Computed values

compound & symmetry & system & functional & remark & result & experimental value \\
\hline
CuAu-I-type MnPd & - & - & PBE & not the ground state & D$_{calc}$ 8.822 g/cm3; average distance from each atom to its closest neighbor 2.711 angstrom; unit-cell parameter a 2.995 angstrom; length of lattice vector c 3.385 angstrom; average Pd-site bond length (8 nearest neighbors) 2.711 angstrom & a = 2.877, c = 3.585 Å (diffraction) \\
Y4P2Se3 & P-6m2 & - & r2SCAN & - & D$_{calc}$ 4.461 g/cm3; average distance from each atom to its closest neighbor 2.811 angstrom; unit-cell parameter a 8.496 angstrom; length of lattice vector c 3.897 angstrom; average Se-site bond length (4 nearest neighbors) 2.738 angstrom & - \\
GeBi$_{2}$Se$_{2}$Te$_{2}$ & No. 160 & - & rVV10 & - & D$_{calc}$ 6.859 g/cm3; average distance from each atom to its closest neighbor 2.982 angstrom; unit-cell parameter a 4.294 angstrom; length of lattice vector c 41.10 angstrom; average Bi-site bond length (6 nearest neighbors) 3.073 angstrom & - \\
B1 lutetium monosulfide & - & -2% biaxial strain in the (110) plane & PBEsol & - & D$_{calc}$ 9.403 g/cm3; average distance from each atom to its closest neighbor 2.601 angstrom; minimum first-shell coordination distance d$_{min}$ of S 2.601 angstrom; distance from S to its farthest first-shell neighbor 2.652 angstrom; (110) out-of-plane strain 1.845 % & - \\
MoTa$_{2}$N$_{3}$ & No. 187 & - & PBEsol & - & D$_{calc}$ 13.27 g/cm3; average distance from each atom to its closest neighbor 2.197 angstrom; unit-cell parameter a 2.910 angstrom; length of lattice vector c 8.531 angstrom; average Ta-site bond length (6 nearest neighbors) 2.206 angstrom & - \\
WTa & No. 156 & - & r2SCAN & - & D$_{calc}$ 17.36 g/cm3; average distance from each atom to its closest neighbor 2.743 angstrom; unit-cell parameter a 3.050 angstrom; length of lattice vector c 13.00 angstrom; average Ta-site bond length (12 nearest neighbors) 2.940 angstrom & - \\
Al$_{2}$ScB$_{2}$N$_{5}$ & No. 160 & - & PBEsol & - & D$_{calc}$ 3.403 g/cm3; average distance from each atom to its closest neighbor 1.715 angstrom; unit-cell parameter a 2.956 angstrom; length of lattice vector c 36.87 angstrom; average Sc-site bond length (4 nearest neighbors) 2.003 angstrom & - \\
magnesium silicon nitride & No. 156 & - & PBEsol & - & D$_{calc}$ 3.071 g/cm3; average distance from each atom to its closest neighbor 1.785 angstrom; unit-cell parameter a 3.086 angstrom; length of lattice vector c 5.272 angstrom; average distance from the Si site to its first coordination shell 1.641 angstrom & MgSiN2 (Pna21): density 3.12 g/cm³ (X-ray density, X-ray powder diffraction) \\
TiMoHf$_{2}$O$_{8}$ & No. 111 & - & PBEsol & - & D$_{calc}$ 8.421 g/cm3; average distance from each atom to its closest neighbor 1.959 angstrom; unit-cell parameter a 5.028 angstrom; length of lattice vector c 4.904 angstrom; average Mo-site bond length (8 nearest neighbors) 2.182 angstrom & - \\
RuTiSr$_{2}$O$_{6}$ & No. 87 & - & PBE & - & D$_{calc}$ 5.673 g/cm3; average distance from each atom to its closest neighbor 2.111 angstrom; unit-cell parameter a 5.573 angstrom; length of lattice vector c 7.921 angstrom; average Ti-site bond length (6 nearest neighbors) 1.968 angstrom & - \\
ordered Al$_{0.25}$In$_{0.75}$As & No. 8 & - & r2SCAN & - & D$_{calc}$ 5.167 g/cm3; average distance from each atom to its closest neighbor 2.550 angstrom; unit-cell parameter a 15.71 angstrom; b lattice parameter 4.231 angstrom; length of lattice vector c 7.324 angstrom; angle between the a and c axes of the conventional cell 117.7 degrees & - \\
ZnCd$_{2}$MgTe$_{4}$ & No. 156 & - & PBEsol & - & D$_{calc}$ 5.282 g/cm3; average distance from each atom to its closest neighbor 2.736 angstrom; unit-cell parameter a 4.495 angstrom; length of lattice vector c 14.82 angstrom; average Te-site bond length (4 nearest neighbors) 2.763 angstrom & - \\
NbTaGa$_{2}$N$_{4}$ & No. 156 & P3m1 order with 10% unlike pairs & PBE & - & D$_{calc}$ 9.419 g/cm3; average distance from each atom to its closest neighbor 2.155 angstrom; unit-cell parameter a 2.992 angstrom; length of lattice vector c 21.34 angstrom & - \\
InSc$_{2}$GaN$_{4}$ & No. 123 & - & PBEsol & - & D$_{calc}$ 6.094 g/cm3; average distance from each atom to its closest neighbor 2.233 angstrom; unit-cell parameter a 4.466 angstrom; length of lattice vector c 4.516 angstrom; average Ga-site bond length (6 nearest neighbors) 2.241 angstrom & - \\
Ni3Pd & R-3m & - & PBEsol & - & D$_{calc}$ 10.09 g/cm3; average distance from each atom to its closest neighbor 2.463 angstrom; unit-cell parameter a 2.566 angstrom; length of lattice vector c 24.45 angstrom; average Pd-site bond length (12 nearest neighbors) 2.590 angstrom & - \\
PtZrS$_{2}$Se$_{2}$ & No. 156 & - & rev-vdW-DF2 & - & D$_{calc}$ 6.295 g/cm3; average distance from each atom to its closest neighbor 2.530 angstrom; unit-cell parameter a 3.677 angstrom; length of lattice vector c 11.45 angstrom; average Zr-site bond length (6 nearest neighbors) 2.625 angstrom & - \\